DFT results

HSE03 predicts that Al1 Ga1 N6 Sc4 (space group C2, no. 5) has a theoretical electronic band gap of 1.69 eV. SevenNet-0 (machine-learned potential) gives N1 Te1 Zr2 (space group P4/mmm, no. 123) a V/N of 19.2 Å3/atom. SevenNet-l3i5 (machine-learned potential) predicts that O4 Si1 Ti3 (space group Imm2, no. 44) (remark: without LO-TO splitting) has a highest optical phonon frequency at Γ of 556 cm⁻¹. DFT (LDA) predicts that Mn1 Si2 Ti1 (space group Pmn2_1, no. 31) (remark: doubtful: it includes the strain energy of another functional's geometry) has a formation enthalpy of -0.58 eV atom⁻¹. PET-OMat-S+D3(BJ) (machine-learned potential) gives natrite (sodium carbonate) (+0.75% biaxial strain in the (001) plane) a V/N of 11.5 Å3/atom. In experiments on unstrained Na2CO3 (C2/m), the volume is 11.39 Å³/atom (110 K, diffraction). PBE+SOC gives a 2D sheet of InTe (indium monotelluride) an electron affinity χ of 3.71 eV. WC gives C3 Ge3 Si5 Sn1 (space group P3m1, no. 156) (+1% uniaxial strain along [0001], other dimensions held) a near-Fermi-level density of states (DOS, window half-width ≈ 0.4 eV) of 0.134 states/eV per atom. DFT-PBEsol predicts that hexagonal K3Bi (space group P63/mmc) has a bulk modulus of 12 GPa. DFT (LDA) predicts that ordered Mg0.5Cd0.5S (space group P3m1, no. 156) has a min. optical phonon freq. at Γ (imag. as negative) of 60.69 cm⁻¹. DFT-PBE predicts that N3 Nb1 Zr2 (space group Immm, no. 71) has a formation enthalpy of -1.51 eV atom⁻¹. LAK predicts that Ba2 O6 Pb1 Sn1 (space group P4/mmm, no. 123) (-1% biaxial strain in the (100) plane) has a theoretical minimum direct energy gap of 0.827 eV. TPSS predicts that Co2 Hf1 Nb1 Si2 (space group Pmc2_1, no. 26) has a near-Fermi-level density of states (DOS, window half-width ≈ 0.4 eV) of 0.609 states/eV per atom.